- MgZn3S4 (space group P3m1), -1.2% uniaxial strain along [0001]: HSE06@PBE calculated smallest direct gap 3.609 eV; vs measured: Zn0.75Mg0.25S (alloy, P63mc): band gap = 3.95 eV (film, 300 K, optical transmission)
- monoclinic ordered Ga<sub>0.75</sub>Al<sub>0.25</sub>P (space group Cm, monoclinic): HSE06@PBE calculated smallest direct gap 2.602 eV
- Cs2PbGeI6 (space group Fm-3m): HSE06@PBE calculated smallest direct gap 1.172 eV
- trigonal ordered Si<sub>0.5</sub>Sn<sub>0.5</sub> (space group P3m1, trigonal), -1% (0001) biaxial strain: HSE06 hybrid DFT calculated smallest direct gap 0.961 eV
- Zn5S3Se2 (space group Cm), +3% uniaxial strain along [001], other dimensions held: DFT-LDA calculated smallest direct gap 1.227 eV
- SnSeS (space group P1), -0.5% biaxial strain in the (001) plane: HSEsol calculated smallest direct gap 1.649 eV
- rhombohedral CdZnSn<sub>2</sub>O<sub>6</sub> (space group R3, rhombohedral): GLLB-SC calculated smallest direct gap 2.908 eV
- GeSb<sub>2</sub>SeTe<sub>3</sub>, sheet, uniaxial strain ε<sub>yy</sub> = +1.2%, y in-plane and ⊥ shortest lattice vector: DFT (PBE) calculated smallest direct gap 0.730 eV